Simulation summary

Compound & Symmetry & Case & measured & Method & Remark & Calculated band gap [eV] \\
\hline
CsRbLi$_4$BiSb & Pmm2 & at p = 4 GPa & - & HSE06 & - & 1.41 \\
chalcopyrite ZnSnP$_2$ & I$\bar{4}$2d & uniaxially strained by +0.8% along [001] & unstrained ZnSnP2 (chalcopyrite, I-42d): band gap 1.45 eV & LDA & - & 0.62 \\
RbAu$_2$PS$_4$ & I222 & at the lattice parameters of RbAu$_2$PSe$_4$ & - & HSE06 & - & 2.63 \\
TaRh & P4/mmm & - & TaRh (phase not stated): band gap 0 eV (a metal, no gap) & AM05 & - & 0.00 \\
Cd2Hg2ZnS5 & R3m & - & - & HISS+SOC & - & 1.60 \\
LaFeC & P4/nmm & - & - & PBEsol+DMFT & - & 0.00 \\
SrZrF$_6$ & Fm$\bar{3}$m & - & - & HSE06 & - & 9.34 \\
TiCu3 & Fm-3m & - & - & HSE12s & - & 0.00 \\
BaPb$_3$O$_4$ & I4mm & uniaxially strained by +1.5% along [100] & - & LDA & - & 1.86 \\
W$_5$Ru$_3$ & Pm & - & - & HSE06 & - & 0.00 \\
SrPdAs & Cmcm & - & - & PBEsol & - & 0.00 \\
VFe2ZnN & P4/mmm & - & - & r²SCAN+SOC & not the ground state & 0.00 \\
Zn$_5$S$_2$SeTe$_2$ & R3m & uniaxially strained by +0.5% along [1$\bar{1}$00] & - & HSE06 & - & 1.27 \\
Ti$_2$Co & I4/mmm & at p = 8 GPa & Ti2Co (Fd-3m) at ambient pressure: band gap 0 eV (a metal, no gap) & OFR2 & - & 0.00 \\
Ni2AuZn & C2/m & - & - & HSE06 & doubtful: the cell isn't fully relaxed & 0.00 \\
Li$_2$InAlSeS$_3$ & P1 & biaxially strained by +1.6% in the (001) plane & - & PBEsol & - & 2.61 \\
KCa$_2$InI$_6$ & R3 & - & - & MS2 & - & 3.38 \\
CdAlSbO & Cm & - & - & HISS & - & 0.00 \\
Zn$_2$Cd$_2$STe$_3$ & C2 & - & - & HSEsol+SOC & - & 1.53 \\
La$_3$BiSe$_3$ & C2/m & - & - & r²SCAN+D3(BJ)-ATM & - & 1.12 \\
MgCd3Hg2Se2Te4 & P1 & - & - & evGW0@r²SCAN & - & 1.14 \\
K$_3$Nb$_2$BiO$_9$ & P$\bar{3}$m1 & - & - & r2SCAN & - & 1.68 \\
A15 Nb$_3$In & - & biaxially strained by -1% in the (110) plane & unstrained Nb3In (Pm-3n): band gap 0 eV (a metal, no gap) & HSE06 & - & 0.00 \\
ZrIr$_2$In & I4/mmm & - & - & HISS & - & 0.00 \\